Computed values

L12 Ag3Au in Pm-3m; DFT-PBEsol; ρ_calc: 12.97 g/cc; avg. NN distance r_NN: 2.867 Å; unit-cell parameter a: 4.055 Å; average distance between Au and its 12 nearest neighbours: 2.867 Å; average distance between Ag and its 12 nearest neighbours: 2.867 Å
YNiSb in F-43m, cubic, under uniaxial strain of +1.5% in the [001] direction; DFT-PBEsol; ρ_calc: 7.188 g/cc; avg. NN distance r_NN: 2.724 Å; shortest center-to-vertex distance in the Sb coordination polyhedron: 2.724 Å; d_max from Sb to its first coordination shell: 2.724 Å; ⟨ε_⊥⟩: -0.270 %
half-Heusler ScPtSb in F-43m; DFT-PBEsol; ρ_calc: 9.553 g/cc; avg. NN distance r_NN: 2.733 Å; unit-cell parameter a: 6.313 Å; average distance from the Sc site to its 4 nearest neighbors: 2.733 Å [experimental value: a = 6.312 Å (powder)]
cubic boron phosphide; DFT-PBEsol; ρ_calc: 3.003 g/cc; avg. NN distance r_NN: 1.958 Å; unit-cell parameter a: 4.521 Å; average distance from the B site to its 4 nearest neighbors: 1.958 Å [experimental value: density 2.9 g/cm³ (sphalerite, low-temperature form), a = 4.54 Å (zincblende, 298 K)]
ZrF2 (zirconium difluoride) in I4/mmm, tetragonal; DFT-r2SCAN; ρ_calc: 5.636 g/cc; avg. NN distance r_NN: 2.323 Å; unit-cell parameter a: 3.968 Å; cell parameter along the c axis: 4.837 Å; average distance from the F site to its 6 nearest neighbors: 2.355 Å
TiIrAl2 in I-4m2, tetragonal; DFT-PBEsol; ρ_calc: 8.401 g/cc; avg. NN distance r_NN: 2.735 Å; unit-cell parameter a: 3.885 Å; cell parameter along the c axis: 7.701 Å; average distance from the Ir site to its 12 nearest neighbors: 2.739 Å
B2 ScRu in Pm-3m, cubic; DFT-PBEsol; ρ_calc: 7.619 g/cc; avg. NN distance r_NN: 2.744 Å; unit-cell parameter a: 3.169 Å; average distance from the Sc site to its 8 nearest neighbors: 2.744 Å [experimental value: density 7.4 g/cm³ (B2), a = 3.203 Å (CsCl type)]
AlB2-type yttrium diboride; DFT-r2SCAN; ρ_calc: 5.037 g/cc; avg. NN distance r_NN: 2.175 Å; unit-cell parameter a: 3.300 Å; cell parameter along the c axis: 3.863 Å; average distance from the B site to its 3 nearest neighbors: 1.905 Å [experimental value: density 5.07 g/cm³ (AlB2 type, X-ray density), a = 3.3 Å (AlB2 type)]